* Ba4SiAs4 (space group No. 218): HSE computed smallest valence-to-conduction band separation at the same k-point 1.61 eV, computed Eg (with SOC) 1.55 eV
* Ra2RhNbO6 (space group No. 225): HSE computed smallest valence-to-conduction band separation at the same k-point 2.67 eV, computed Eg (with SOC) 2.61 eV, computed SOC-corrected minimum direct gap 2.61 eV
* NaMnAsO4 (space group Pnma): HSE computed smallest valence-to-conduction band separation at the same k-point 3.84 eV
* Cu2MoO4(SeO3) (space group No. 14): HSE computed smallest valence-to-conduction band separation at the same k-point 3.51 eV
* LaIrSi (space group P4/nmm): HSE computed smallest valence-to-conduction band separation at the same k-point 0.65 eV, computed Eg (with SOC) 0.50 eV, computed SOC-corrected minimum direct gap 0.65 eV; vs observed: LaIrSi (P213): band gap 0 eV (a metal, no gap)
* Tl3La2CeS6 (space group C2/m): HSE computed smallest valence-to-conduction band separation at the same k-point 2.87 eV
* Fr2PtH4 (space group No. 139): HSE computed smallest valence-to-conduction band separation at the same k-point 3.47 eV, computed Eg (with SOC) 2.95 eV, computed SOC-corrected minimum direct gap 3.14 eV
* K2Mg2SeS2 (space group No. 12): HSE computed smallest valence-to-conduction band separation at the same k-point 2.78 eV, computed Eg (with SOC) 2.72 eV
* K2SiTe3O12 (space group R-3m): r²SCAN computed smallest valence-to-conduction band separation at the same k-point 1.95 eV, computed Eg (with SOC) 1.83 eV
* TbOI (space group No. 129): HSE (remark: 4f levels left out) computed smallest valence-to-conduction band separation at the same k-point 4.68 eV, computed Eg (with SOC) 4.16 eV, computed SOC-corrected minimum direct gap 4.34 eV
* Na2HoMoO4(PO4) (space group No. 73): r²SCAN (remark: 4f levels left out) computed smallest valence-to-conduction band separation at the same k-point 4.63 eV
* C12H14O2 (space group No. 2): r2SCAN+rVV10 computed smallest valence-to-conduction band separation at the same k-point 2.55 eV
* sodium antimonate (space group No. 227): HSE computed smallest valence-to-conduction band separation at the same k-point 3.69 eV, computed Eg (with SOC) 3.53 eV, computed SOC-corrected minimum direct gap 3.68 eV; vs observed: NaSbO3 (ilmenite, R-3): band gap 3.6 eV
* CsMgZn3P3 (space group No. 25): r²SCAN computed smallest valence-to-conduction band separation at the same k-point 0.84 eV
* LaCuPCl (space group No. 166): HSE computed smallest valence-to-conduction band separation at the same k-point 1.80 eV, computed Eg (with SOC) 1.40 eV
* NaTiO(PO4) (space group Pna21): HSE computed smallest valence-to-conduction band separation at the same k-point 5.04 eV, computed Eg (with SOC) 5.03 eV
* TlBeGaCl4 (space group No. 11): HSE computed smallest valence-to-conduction band separation at the same k-point 3.99 eV, computed Eg (with SOC) 3.83 eV, computed SOC-corrected minimum direct gap 3.91 eV
* LiInHfBr6 (space group No. 163): r2SCAN+rVV10 computed smallest valence-to-conduction band separation at the same k-point 2.31 eV, computed Eg (with SOC) 2.02 eV
* Mg2CoBr6 (space group P-31m): HSE computed smallest valence-to-conduction band separation at the same k-point 3.89 eV
* Sr2LaIrO6 (space group No. 14): HSE computed smallest valence-to-conduction band separation at the same k-point 1.33 eV
* Li2TcBr6 (space group No. 148): HSE computed smallest valence-to-conduction band separation at the same k-point 2.77 eV
* SrLa2Se4 (space group No. 227): HSE computed smallest valence-to-conduction band separation at the same k-point 3.16 eV, computed Eg (with SOC) 3.05 eV
* Ag2MgCl6 (space group No. 14): HSE computed smallest valence-to-conduction band separation at the same k-point 1.38 eV
* La3OS3 (space group No. 62): HSE computed smallest valence-to-conduction band separation at the same k-point 0.42 eV
* Rb2USb2Se6 (space group No. 12): r2SCAN+rVV10 computed smallest valence-to-conduction band separation at the same k-point 0.97 eV, computed Eg (with SOC) 0.63 eV
* Rb2Np3HfO12 (space group R-3m): r²SCAN computed smallest valence-to-conduction band separation at the same k-point 1.68 eV, computed Eg (with SOC) 1.37 eV
* C6H6N4S4 (space group C2/c): r2SCAN+rVV10 computed smallest valence-to-conduction band separation at the same k-point 3.52 eV
* V2O5 (space group Cmcm): GW (G₀W₀@r2SCAN) computed smallest valence-to-conduction band separation at the same k-point 4.23 eV, quasiparticle renormalization factor Z at the VBM 0.72, quasiparticle residue at the bottom of the conduction band 0.71; vs observed: V2O5 (Pmmn): smallest direct gap 2.3 eV (powder, diffuse reflectance)
* Tl2CuZnF6 (space group No. 139): r2SCAN+U computed smallest valence-to-conduction band separation at the same k-point 2.24 eV, computed Eg (with SOC) 2.20 eV
* Cu(CO)(HSO4) (space group P21/c): HSE computed smallest valence-to-conduction band separation at the same k-point 5.25 eV, computed Eg (with SOC) 5.05 eV
* mangangordonite (MnAl2(PO4)2(OH)2·8H2O): HSE computed smallest valence-to-conduction band separation at the same k-point 5.32 eV
* K3PbRh3O8 (space group R-3m): HSE computed smallest valence-to-conduction band separation at the same k-point 2.82 eV, computed Eg (with SOC) 2.55 eV, computed SOC-corrected minimum direct gap 2.79 eV